DFT results

| Crystal | Space group | Case | Method | Remark | Calculated electronic band gap [eV] | observed |
|---|---|---|---|---|---|---|
| BaSrUCoO6 | F-43m | - | HSE06 | doubtful | 0.0 | - |
| Mg3La2Pd2 | - | film, in (100) orientation,, thickness t ≈ 14 Å (ordered-cell indices) | HSE06 | - | 0.0 | - |
| TaRu | - | film, in (010) orientation,, ca. 10 Å thick, outermost ruthenium exchanged for cobalt | HSE12s | - | 0.0 | - |
| Li2O | P42/mnm | (001) surface, 9.2 Å film | GW (G0W0 from r2SCAN) | doubtful | 5.6 | bulk Li2O (Fm-3m): optical gap 6.6 eV (optical absorption) |
| NbMo2 | No. 139 | (001) surface plane, 19.1 Å thick film | HSE06 | - | 0.0 | - |
| BaMn2Ge2 | No. 139 | (101) surface plane, 11.5 Å thick film | PBEsol+DMFT | - | 0.0 | - |
| Cs5CuAs2 | No. 166 | (10-10) surface plane, 7.1 Å thick film | r2SCAN+D3(BJ)-ATM | - | 0.0 | - |
| RuAgCu2 | - | film, in (11-20) orientation,, with a thickness of about 8 Å | MS1 | - | 0.0 | - |
| Sn2Se3 | No. 62 | (010) surface plane, 6.0 Å thick film | LDA | doubtful: the cells may differ in a second way, such as a distortion that only some of them made, so their differences needn't come from the stated change | 1.3 | - |
| Ag8Sb | No. 139 | (100) surface plane, 4.3 Å thick film | HSE06 | - | 0.0 | - |
| InGaP2 | No. 8 | - | DD-r2SCANH | - | 1.8 | InGaP2 (phase not stated): band gap 1.86 eV (lattice-matched to GaAs; varies with ordering) |
| Au4InGa2 | No. 166 | - | PBEsol | - | 0.0 | - |
| HfNi2Cu | No. 139 | (100) surface plane, 7.5 Å thick film | HSE06 | - | 0.0 | - |
| ScTlGeBr6 | No. 149 | (11-20) surface plane, 14.0 Å thick film | LDA | - | 2.7 | - |
| Sr2NF | - | film, in (001) orientation,, ca. 13 Å thick, outermost fluorine exchanged for hydrogen | HSE06 | - | 1.9 | - |
| Sc2C | P-3m1 | (10-10) surface, 8.5 Å film | WC | - | 0.0 | - |
| PdAu12In6 | No. 148 | - | HSE06 | - | 0.0 | - |
| MgCd4O5 | No. 87 | - | HSE06 | - | 1.3 | - |
| ZrNiSi | No. 139 | (001) surface plane, 6.5 Å thick film | PBEsol+DMFT | - | 0.0 | - |
| Ti2Ni | No. 139 | (110) surface plane, 12.6 Å thick film | r2SCAN | - | 0.0 | - |
| TiMo2 | No. 139 | (110) surface plane, 11.0 Å thick film | r2SCAN+SOC | - | 0.0 | - |
| HfRuPdGa | I-4m2 | - | OFR2 | - | 0.0 | - |
| Zr2O | P-3m1 | - | HSE06 | - | 0.0 | - |
| Hg3STe2 | No. 119 | (100) surface plane, 4.5 Å thick film | HSE06 | - | 1.6 | - |
| V3B4 | No. 71 | (010) surface plane, 7.5 Å thick film | HISS | - | 0.0 | - |
| ScMnS2 | No. 123 | - | PBEsol+DMFT | - | 0.0 | - |
| CaHf2Ir2 | No. 139 | (100) surface plane, 8.8 Å thick film | PBEsol | - | 0.0 | - |
| NbVO5 | No. 129 | (100) surface plane, 16.9 Å thick film | HSE06 | - | 3.1 | - |
| Pd8SbSe2 | No. 12 | - | LDA | - | 0.0 | - |
| LiAuP2 | No. 12 | (010) surface plane, 14.5 Å thick film | HSE06 | - | 0.0 | - |
| Zn5In2Te8 | I-4m2 | - | r2SCAN0 | - | 2.4 | - |
| In2S3 | No. 44 | - | PBEsol+D3(BJ) | - | 0.8 | In2S3 (I41/amd): band gap 2.12 eV (powder, optical characterisation) |